DFT results

## PbN3Cl (space group P2_1/m, monoclinic)
DFT-r2SCAN results
volume: 17 Å3/atom

## MnSi2 (space group P4/mmm)
DFT-PBEsol results
volume: 13 Å3/atom

## PbCd4Se5 (space group Imm2, orthorhombic)
DFT-PBEsol results
volume: 30 Å3/atom

## CsCl-type TaMo
EAM (force field) results
volume: 17 Å3/atom

## TaPt6Pb (space group Amm2, orthorhombic), under biaxial strain of +1% in the (100) plane
DFT-PBEsol results
volume: 16 Å3/atom

## Ta (space group Im-3m)
LDA+SOC results
volume: 17 Å3/atom
experimental value: volume 18.01 Å³/atom (diffraction)

## Rb2Al2PbSn (space group P4mm, tetragonal)
DFT-PBEsol results
volume: 32 Å3/atom

## AuRh7 (space group Fm-3m, cubic), +1.2% uniaxial strain parallel to [110]
GFN1-xTB (tight binding) results
volume: 15 Å3/atom